- 15R-zinc(II) sulfide, starting from R3m structure 2: r2SCAN E_f -1.0 eV/atom; vs experiment: ZnS (F-43m): formation enthalpy = -206 kJ/mol (298 K, thermochemical tables)
- cubic caesium cadmium chloride [Pm-3m], (001) in-plane biaxial strain of +2%: PBE0@PBE theoretical bandgap energy 3.8 eV; vs experiment: unstrained CsCdCl3 (P63/mmc): optical gap = 4.75 eV (optical absorption)